Calculated properties

formula & space group & system & method & V/N [Å³ per atom] & measured \\
\hline
Cu2ZnSnS4 & I-42m & - & r2SCAN & 19.8 & Cu2ZnSnS4 (I-4): volume = 20.02 Å³/atom (293 K, diffraction) \\
bcc Ni & - & - & revPBE & 11.2 & Ni (Fm-3m): volume = 10.94 Å³/atom (293 K, diffraction) \\
Sn3C2Ge & I-4m2 & - & PBE & 20.2 & - \\
Ba$_2$SrTi$_3$O$_9$ & P4/mmm, #123 & [100] axis strained uniaxially by -4.5% & PET-OMat-S (machine-learned potential) & 12.6 & - \\
cubic perovskite SrTiO$_3$ & - & - & vdW-DF-C09 & 11.9 & volume = 11.85 Å³/atom (diffraction) \\
PbTi$_2$SiO$_8$ & P3m1, #156 & under an applied pressure of 1 GPa & r2SCAN & 23.9 & - \\
TaMo$_3$S$_5$Se$_3$ & Pm, #6 & - & PBE+D3(BJ) & 18.5 & - \\
rutile MgF$_2$ & - & - & CHGNet 0.3.0 (machine-learned potential) & 11.3 & volume = 10.87 Å³/atom (diffraction) \\